{"formula": "ordered Ga0.25Al0.75P0.5Sb0.5", "sg": "No. 38", "case": "Pb atom occupying a Ga lattice site (Pb_Ga), 1/4 substitution", "xc": "PBEsol", "ΔE_sub [eV]": 1.29}
{"formula": "NiAsS(010) surface", "sg": "No. 29", "case": "film 5.6 angstroms in thickness", "xc": "BEEF-vdW", "remark": "doubtful: it includes the strain energy of another functional's geometry", "surface energy per unit area [J m-2]": 0.70}
{"formula": "SrCa5Se6", "sg": "C2/m", "case": "(010) surface, 18.9 Å film", "xc": "HSE06", "computed min. direct gap [eV]": 2.649}
{"formula": "B5As3Sb2(100) surface", "sg": "No. 5", "case": "film 3.9 angstroms in thickness", "xc": "r2SCAN", "remark": "doubtful", "E_vac − EF [eV]": 4.76}
{"formula": "Ca3SiO", "sg": "No. 74", "experiment": "a = 6.668, b = 9.43, c = 6.668 Å (single crystal, 295 K, single-crystal XRD, on the paper's own axes)", "xc": "HSE06", "a [angstrom]": 6.645, "unit-cell parameter b [angstrom]": 9.400, "unit cell dimension c [angstrom]": 6.667}
{"formula": "Mg3Zr2TaZn3Sn3", "sg": "No. 2", "xc": "GAM", "computed VBM–CBM gap [eV]": 0.00}
{"formula": "SrSeO4(001) surface", "sg": "No. 88", "case": "film 9.1 angstroms in thickness", "xc": "PBEsol", "surface energy per unit area [J m-2]": 0.40}
{"formula": "Ca3La5Se8", "sg": "No. 166", "xc": "vdW-DF-cx", "N(E) within ~0.4 eV of EF [states/eV per atom]": 0.476}
{"formula": "Ag2HPS4", "sg": "No. 1", "xc": "HSE06", "computed VBM–CBM gap [eV]": 2.96}
{"formula": "Ir8Pt(101) surface", "sg": "No. 139", "case": "film 10.4 angstroms in thickness", "xc": "r2SCAN", "N(E) within ~0.2 eV of EF [states/eV per atom]": 1.143}
{"formula": "TbScGe", "case": "(001) thin film, thickness ≈ 8 Å, Y substituted for the outermost Tb", "xc": "r2SCAN", "N(E) within ~0.2 eV of EF [states/eV per atom]": 1.403}
{"formula": "Sc5MnCu4", "sg": "P4/mmm", "case": "(110) surface, 6.7 Å film", "xc": "HISS", "remark": "doubtful", "net magnetic moment μ [μ_B/atom]": 0.20}
{"formula": "Pb7Ga2", "sg": "No. 162", "xc": "r2SCAN", "E_f [eV/atom]": 0.08}
{"formula": "VNbO4(100) surface", "sg": "No. 113", "case": "film 4.7 angstroms in thickness", "xc": "vdW-DF", "IP [eV]": 5.21}
{"formula": "chalcopyrite AgAlS2", "case": "Cd atom occupying an Ag lattice site (Cd_Ag), 1/8 substitution", "xc": "HSE06", "remark": "doubtful: it includes the strain energy of another functional's geometry", "ΔE_sub [eV]": 1.36}
{"formula": "YPtZnAl2(100) surface", "sg": "No. 107", "case": "film 12.2 angstroms in thickness", "xc": "HSE06", "E_vac − EF [eV]": 4.24}